- monoclinic CHN5O3 [Cc]: SevenNet-0+D3(BJ) (machine-learned potential) cell volume per atom 11.6 Å³/atom [lab value: volume = 11.22 Å³/atom (173 K, diffraction)]
- tetragonal Rb2Sc2Sb2S [I4/mmm]: DFT-PBEsol cell volume per atom 31.0 Å³/atom